Calculated properties

compound & space group & system & functional & remark & result & lab value \\
\hline
AuBiO2 & C2/m & neutral Au vacancy (site 2 of 2), 32-atom cell, from the pure elements & vdW-DF-cx & doubtful: it includes the strain energy of another functional's geometry & ΔE_f 0.87 eV & - \\
NiTiC & P-62m, no. 189 & neutral Ni vacancy (V_Ni), 27 atoms per supercell & PBEsol & doubtful: the average over energy may be far from the value at the Fermi level itself, and can even change the other way & density of states within about 0.4 eV of the Fermi energy 0.507 states/eV per atom & - \\
Pd14MnMg & P4/mmm, no. 123 & - & PBEsol & - & density of states within about 0.4 eV of the Fermi energy 1.240 states/eV per atom; spin polarization near the Fermi level 3.30 %; highest spin magnetic moment among all atomic sites 3.931 μB & - \\
GeSi3C3Sn & Amm2, no. 38 & (010)-oriented surface, slab thickness = 17.2 Å & r2SCAN+SOC & - & surface formation energy 1.52 J/m^2 & - \\
gamma titanium monoaluminide & - & Cr atom occupying an Al lattice site (Cr_Al), 1-in-16 replacement & r²SCAN & - & a 2.822 Å; c 3.998 Å; avg. dopant–NN distance (12 neighbors) 2.750 Å; volume change per atom -0.796 % & - \\
L12 Rh3Sc & - & - & vdW-DF2 & doubtful: it includes the strain energy of another functional's geometry & E_f -0.59 eV/atom & formation enthalpy = -0.5358 eV/atom (powder, direct synthesis calorimetry) \\
CuBiHfS4 & Imma & neutral Hf vacancy, 28-atom cell & r²SCAN & doubtful: the moment doesn't fit the electron count, so bands are partly filled on this k-mesh & net spin magnetisation per cell 1.791 μB; highest spin magnetic moment among all atomic sites 0.178 μB & - \\
PdRuYLa & F-43m, no. 216 & - & r²SCAN & - & density of states within about 0.4 eV of the Fermi energy 0.512 states/eV per atom & - \\
Y2MgSe3 & - & thin (001)-oriented layer, ~9 Å thick, indexed on the ordered crystal's axes, outermost Y replaced by Lu & LDA & - & density of states within about 0.2 eV of the Fermi energy 0.587 states/eV per atom & - \\
Ni5Al & Pmmn & - & PBEsol & - & bulk modulus K 213 GPa & - \\
ZnCd2SeTe2 & Cmc2_1, no. 36 & (010)-oriented surface, slab thickness = 7.6 Å & PBEsol & - & ionization potential (IP) 5.39 eV & - \\
ordered Ta0.0625Nb0.9375 & Cmmm, no. 65 & neutral Nb vacancy (V_Nb) (site 4 of 7), 32 atoms per supercell & r²SCAN & - & density of states within about 0.4 eV of the Fermi energy 1.317 states/eV per atom & - \\